PBEsol run on hexagonal Co₆ZrSnGe₅ (P6̄m2) finished: theoretical density = 8.919 g cm⁻³, average distance from each atom to its closest neighbor = 2.451 angstrom, a-axis length = 5.032 angstrom, c lattice constant = 7.869 angstrom, mean distance between the tin site and the 6 closest atoms = 2.513 angstrom
PBEsol run on monoclinic Cu₂InScO₄ (P2/m) finished: theoretical density = 5.521 g cm⁻³, average distance from each atom to its closest neighbor = 1.902 angstrom, a-axis length = 5.664 angstrom, b lattice parameter = 3.258 angstrom, c lattice constant = 6.009 angstrom, interaxial angle β in the conventional cell = 107.9 degrees
PBEsol run on ZrWC2 (P4/mmm) finished: theoretical density = 11.03 g cm⁻³, average distance from each atom to its closest neighbor = 2.224 angstrom, a-axis length = 3.181 angstrom, c lattice constant = 4.449 angstrom, mean distance between the tungsten site and the 6 closest atoms = 2.241 angstrom
PBE run on CsCl-type AgLa finished: theoretical density = 7.299 g cm⁻³, average distance from each atom to its closest neighbor = 3.316 angstrom, a-axis length = 3.829 angstrom, mean distance between the lanthanum site and the 8 closest atoms = 3.316 angstrom [experimental value: a = 3.76 Å (diffraction)]
PBEsol run on orthorhombic Pd₂Si (Pnma) finished: theoretical density = 9.547 g cm⁻³, average distance from each atom to its closest neighbor = 2.384 angstrom, a-axis length = 6.228 angstrom, b lattice parameter = 3.692 angstrom, c lattice constant = 7.289 angstrom, mean distance between the palladium site and the 13 closest atoms = 2.806 angstrom [experimental value: Pd2Si (P-62m): density = 9.59 g/cm³]
PBE run on trigonal FeMn₂ (P3̄m1) (remark: doubtful) finished: theoretical density = 8.686 g cm⁻³, average distance from each atom to its closest neighbor = 2.459 angstrom, a-axis length = 2.461 angstrom, c lattice constant = 6.042 angstrom, mean distance between the manganese site and the 12 closest atoms = 2.464 angstrom
PBEsol run on monoclinic Si₂GeO₆ (C2) finished: theoretical density = 3.170 g cm⁻³, average distance from each atom to its closest neighbor = 1.639 angstrom, a-axis length = 8.664 angstrom, b lattice parameter = 4.932 angstrom, c lattice constant = 5.511 angstrom, interaxial angle β in the conventional cell = 90.66 degrees
PBE run on tetragonal ordered CaZr₀.₅Ti₀.₅O₃ (P4/mmm) finished: theoretical density = 4.042 g cm⁻³, average distance from each atom to its closest neighbor = 2.142 angstrom, a-axis length = 5.661 angstrom, c lattice constant = 4.041 angstrom, mean distance between the calcium site and the 12 closest atoms = 2.840 angstrom